Simulation summary

NiAs-type PtBi, neutral Bi monovacancy, 48-site supercell, μ_Bi at the Bi-rich limit by MACE-MPA-0 (machine-learned potential) -> formation energy 1.96 eV
HfZrSiGeO8 (I-4) by r²SCAN+rVV10 (remark: doubtful: it includes the strain energy of another functional's geometry) -> energy of mixing from HfZrGe2O8 and HfZrSi2O8 in the I-4 structure 4.897 meV/atom
TaWMo2Si8 (Cmm2), (010) slab, 11.8 Å thick layer by r²SCAN+rVV10 (remark: doubtful: it includes the strain energy of another functional's geometry) -> surface energy 2.63 J/m²
C2Si3 (Cm), B substitutional on Si (site 2 of 6), 8.33% B doping by PBEsol+D3(BJ) -> density of states within about 0.4 eV of the Fermi level 0.035 states/eV per atom
AlBN2, free-standing 2D crystal by PBE+D3 -> electron affinity 1.65 eV
Fe3Sn (Fm-3m), (110) slab, 6.3 Å thick layer by GGA-PBEsol -> mean distance to the nearest neighbour 2.520 Å, distance between the film's outermost nuclei 4.761 Å, shortest distance between two atoms 2.471 Å
YTi2Ga4 (I4/mmm) by DFT-LDA -> lattice constant a 6.619 Å, lattice constant c 5.328 Å, density 6.595 g/cm³, mean distance to the nearest neighbour 2.661 Å, shortest distance between two atoms 2.618 Å [expt.: a = 6.712, c = 5.484 Å (diffraction)]
ordered AlP0.75As0.25 (Cm), neutral native As interstitial, 48-atom host supercell, chemical potentials taken from the elemental phases by WC (remark: doubtful: it includes the strain energy of another functional's geometry) -> formation energy 3.58 eV